iron(II) oxide (P2₁/c, #14) | r²SCAN+U | cell volume per atom 12.6 Å³/atom [expt.: FeO (R-3m): volume = 10.07 Å³/atom (8 K, diffraction)]
ordered Sc₀.₅In₀.₅N (P3, #143) | r²SCAN | cell volume per atom 13.8 Å³/atom
GaMoSbSe₅ (P1, #1) | r²SCAN+rVV10 | cell volume per atom 25.6 Å³/atom
As₂TeSe₂ (P2₁/c, #14) | r²SCAN+D4 | cell volume per atom 28.1 Å³/atom